{"formula": "monoclinic ordered AgSbTe0.5Se0.5", "sg": "P2_1/c, monoclinic", "case": "2 + 2 superlattice", "xc": "DFT-PBEsol", "V/N [Å³/atom]": 30.2}
{"formula": "monoclinic FSY", "sg": "C2/m, monoclinic", "xc": "PET-MAD-S 1.6 (machine-learned potential)", "V/N [Å³/atom]": 19.4, "experiment": "FSY (P63/mmc): volume = 19.75 Å³/atom (diffraction)"}
{"formula": "monoclinic FMoSeTe", "sg": "P2/m, monoclinic", "case": "1 + 1 superlattice", "xc": "PET-MAD-S 1.6 (machine-learned potential)", "remark": "doubtful: the cells may differ in a second way, such as a distortion that only some of them made, so their differences needn't come from the stated change", "V/N [Å³/atom]": 18.2}
{"formula": "TaRh", "sg": "Pmma", "xc": "vdW-DF3-opt2", "V/N [Å³/atom]": 15.7}
{"formula": "tetragonal Al2CrMnV4", "sg": "P-4m2, tetragonal", "case": "1 + 1 superlattice", "xc": "DFT-PBEsol", "V/N [Å³/atom]": 12.6}
{"formula": "cubic FeKO3", "sg": "Pm-3m, cubic", "xc": "CHGNet 0.3.0 (machine-learned potential)", "V/N [Å³/atom]": 12.2}
{"formula": "MgCoPtIn", "sg": "P4/mmm", "case": "1 + 1 superlattice", "xc": "DFT-PBEsol", "V/N [Å³/atom]": 15.1}
{"formula": "tetragonal CaLaTe2", "sg": "P4/mmm, tetragonal", "xc": "PET-OMAD-S (machine-learned potential)", "V/N [Å³/atom]": 32.0}